Ni<sub>2</sub>PtGe<sub>3</sub> (P4/mmm, #123)
functional: DFT-PBEsol
volume: 13.6 Å³/atom

Ga3Te2 (C2/m)
functional: DFT-PBEsol
volume: 23.9 Å³/atom

pyrite-type magnesium peroxide, biaxial ε<sub>∥</sub> = -4.5%, (001) plane
functional: optB88-vdW
volume: 9.0 Å³/atom

Cu<sub>4</sub>AuSb (F-43m, #216)
functional: DFT (LDA)
volume: 13.6 Å³/atom

BiSeCl (Cmc21)
functional: rVV10
volume: 30.2 Å³/atom

SrTiO<sub>3</sub> (strontium titanate) (P2<sub>1</sub>/m, #11), ε_[001] = -3%, uniaxial
functional: PET-MAD-S 1.6+D3(BJ) (machine-learned potential)
volume: 16.0 Å³/atom
measured: unstrained SrTiO3 (Pm-3m): volume = 11.91 Å³/atom (diffraction)

Cu<sub>2</sub>ScLuO<sub>2</sub>S<sub>2</sub> (P4mm, #99)
functional: DFT-PBEsol
volume: 13.7 Å³/atom

3R-CuYO<sub>2</sub>, ε_[11-20] = -1%, uniaxial
functional: PET-MAD-S 1.6+D3(BJ) (machine-learned potential)
volume: 15.1 Å³/atom

GaVO<sub>4</sub> (gallium vanadate) (I4<sub>1</sub>/amd, #141), under 6 GPa
functional: rev-vdW-DF2
volume: 10.7 Å³/atom

Ga<sub>2</sub>Cu<sub>2</sub>Y (I4/mmm, #139)
functional: MACE-MPA-0 (machine-learned potential)
volume: 17.4 Å³/atom

BiSbS<sub>3</sub> (P2<sub>1</sub>/m, #11)
functional: DFT-HSE06
volume: 26.7 Å³/atom

Mo<sub>2</sub>Zr<sub>2</sub>C<sub>3</sub> (R-3m, #166)
functional: DFT-r2SCAN
volume: 12.7 Å³/atom

AlRhCaSi<sub>2</sub> (I-4m2, #119)
functional: DFT-r2SCAN
volume: 16.9 Å³/atom

WC-type ruthenium monoboride, biaxial ε<sub>∥</sub> = -2%, (10-10) plane
functional: DFT-r2SCAN
volume: 9.8 Å³/atom

BaSr (P-6m2)
functional: HSEsol
volume: 59.0 Å³/atom

ZrVIr (Imma)
functional: PET-OMat-S (machine-learned potential)
volume: 16.6 Å³/atom

AlBN2 (R3m), at 3 GPa
functional: DFT-PBEsol
volume: 8.1 Å³/atom

W<sub>5</sub>NbTa<sub>2</sub> (Pmm2, #25)
functional: r²SCAN+SOC
volume: 16.9 Å³/atom

SnCuSr (P4/nmm, #129)
functional: r²SCAN+SOC
volume: 25.9 Å³/atom

In2Ga3P3TeSe2 (Pmm2)
functional: MACE-MPA-0 (machine-learned potential)
volume: 25.9 Å³/atom

AgVSi<sub>2</sub> (P4/mmm, #123)
functional: rMS-RPBEl
volume: 14.6 Å³/atom

HgCd<sub>3</sub>SSe<sub>3</sub> (Pm, #6)
functional: r²SCAN+rVV10
volume: 27.8 Å³/atom

Tl<sub>5</sub>P<sub>3</sub>S<sub>3</sub> (Pmm2, #25)
functional: MS1
volume: 29.0 Å³/atom

Cd<sub>3</sub>SSe<sub>2</sub> (P3m1, #156)
functional: DFT-r2SCAN
volume: 27.7 Å³/atom